DFT results

Compound & Symmetry & Case & Theory & Remark & Result & observed \\
\hline
ErNbO4 & C2/c & - & r²SCAN & - & ΔE$_f$ -3.50 eV per atom & - \\
AsTeS$_2$ & P1 & - & vdW-DF3-opt2 & - & computed band-gap energy 0.22 eV & - \\
BaGeTeO$_6$ & P312 & - & r²SCAN & - & shear elastic modulus 50 GPa; elastic modulus 129 GPa & - \\
Ca2BiMnO6 & P21/c & - & r²SCAN & - & maximum on-site magnetic moment 2.65 Bohr magnetons; magnetic polarization J 0.00 T; abs(P(E$_F$)) 0.00 %; energy gain of the FM state over the most stable alternative spin configuration -17 meV per magnetic atom & - \\
Co$_4$Zn$_2$GaGe & R$\bar{3}$m & - & r²SCAN & - & density 9.17 g/cm^3; E$_{hull}$ (compound itself excluded from the hull) 44 meV/atom; E$_{coh}$ 3.63 eV per atom; D(E$_F$) 0.31 per eV per atom & - \\
Mg$_2$HgTe$_3$ & Cc & - & HSE & - & computed min. direct gap 2.01 eV; computed band gap with SOC 1.73 eV & - \\
HfNiGe & Pnma & - & r²SCAN & - & formation energy E$_f$ of the most favorable swap defect between two different elements 2.64 eV & - \\
Mg2GeO4 & Fd-3m & - & a learned potential, on slabs that it relaxed and DFT didn't & - & area-weighted surface energy of the Wulff shape (MLIP-relaxed slabs, no DFT relaxation) 1.93 J m⁻²; surface area share of the dominant form in the equilibrium morphology (slabs relaxed by ML potential, not DFT) 50 %; Wulff shape flatness (MLIP-relaxed slabs, no DFT relaxation) 1; elongation of the Wulff construction from slabs optimized with a machine learning interatomic potential but not with DFT 1; sphericity of the equilibrium crystal shape from slabs relaxed with a machine-learning potential rather than DFT 0.95 & - \\
Tb3Ni2B2N3 & I4/mmm & (001) surface & r²SCAN & on the second side of (001), C next to Tb, H to N & r2SCAN dissociative adsorption energy of CH$_4$ (adjacent fragments) 0.52 eV & - \\
ZrCuZn$_5$ & P4/mmm & (111) surface & r²SCAN & - & surface energy per unit area 1.47 J m⁻² & - \\
NaTa$_3$N$_5$ & Cmcm & - & r²SCAN & - & ΔE$_f$ -1.17 eV per atom & - \\
NaGdBr4 & P2/c & (100) surface & r²SCAN+rVV10 & - & ionisation energy 7.74 eV & - \\
BaSr$_2$V$_2$O$_8$ & R$\bar{3}$m & - & r²SCAN & - & B$_0$ 87 GPa & - \\
SrPo & Fm-3m & neutral Po vacancy & r²SCAN with the RPA's correction & - & RPA-corrected vacancy formation energy of the most electronegative element 4.33 eV & - \\
K6ZnSe4 & P63mc & - & r²SCAN+rVV10 & - & density 2.95 g/cm^3; E$_{hull}$ (compound itself excluded from the hull) -20 meV/atom; E$_{coh}$ 2.92 eV per atom & - \\
CaZnSnS$_4$ & Fdd2 & - & r²SCAN & - & cell volume per atom 23.3 Å³ per atom & - \\
Sc$_2$GeTe$_4$ & Fd$\bar{3}$m & - & r²SCAN+rVV10 & - & ΔE$_f$ -0.96 eV per atom & - \\
Tm$_6$Fe$_2$Tl & Immm & - & r²SCAN & 4f moments left out & magnetic moment 0.25 Bohr magnetons per atom & - \\
Mg$_{15}$PbSn$_{16}$P$_{32}$ & I$\bar{4}$ & - & r²SCANh & - & computed band gap with SOC 1.06 eV; density 3.57 g/cm^3; E$_{hull}$ (compound itself excluded from the hull) 21 meV/atom & - \\
V5Mn6Ga & Immm & - & r²SCAN & - & ΔE$_f$ -0.26 eV per atom & - \\
Ba$_{15}$CuSn$_8$Te$_{24}$ & P1 & - & HSEsol & - & ΔE$_f$ -1.29 eV per atom & - \\
Nd3ZnN & Pm-3m & (100) surface, sites: 1 & RPA, on RPBE's structures & - & RPA adsorption energy of H -0.84 eV & - \\
LiBiGe$_3$Te$_5$ & R3m & - & r²SCAN+rVV10 & - & cell volume per atom 27.9 Å³ per atom & - \\
Sc$_3$S$_4$ & I4/mmm & - & r²SCAN+rVV10 & - & density 3.20 g/cm^3; E$_{hull}$ (compound itself excluded from the hull) 45 meV/atom; E$_{coh}$ 5.76 eV per atom; D(E$_F$) 0.26 per eV per atom & - \\
Sc6S5 & C2/m & - & r²SCAN+rVV10 & - & magnetic moment 0.00 Bohr magnetons per atom & - \\
SrV$_4$O$_8$ & C2/m & - & r²SCAN+U & - & ΔE$_f$ -2.61 eV per atom & - \\
ZnBeSi$_2$N$_4$ & Pc & - & a search for surface states (r²SCAN) & may differ on a face or cut of like energy & surface band gap (semilocal DFT) 2.73 eV & - \\
MnFeAl$_2$ & Pmmm & (012) surface & r²SCAN & - & surface energy per unit area 1.84 J m⁻² & - \\
Cu$_2$GeTe$_2$S & Imm2 & (101) surface & r²SCAN+rVV10 & - & surface energy per unit area 0.43 J m⁻² & - \\
ordered IrAs$_{2.875}$P$_{0.125}$ & Pm & (10$\bar{1}$) surface & r²SCAN & - & surface energy per unit area 1.43 J m⁻² & - \\
BiTe & P-3m1 & - & r²SCAN+rVV10 & - & cell volume per atom 35.1 Å³ per atom & volume = 33.89 Å³/atom (diffraction) \\
Pt$_4$Ag$_5$ & I4/mmm & (301) surface & RPBE & - & O adsorption energy (RPBE) 1.471 eV; RPBE adsorption energy of OOH 3.93 eV; ΔE(*O) − ΔE(*OOH) (GGA-RPBE) -2.46 eV & - \\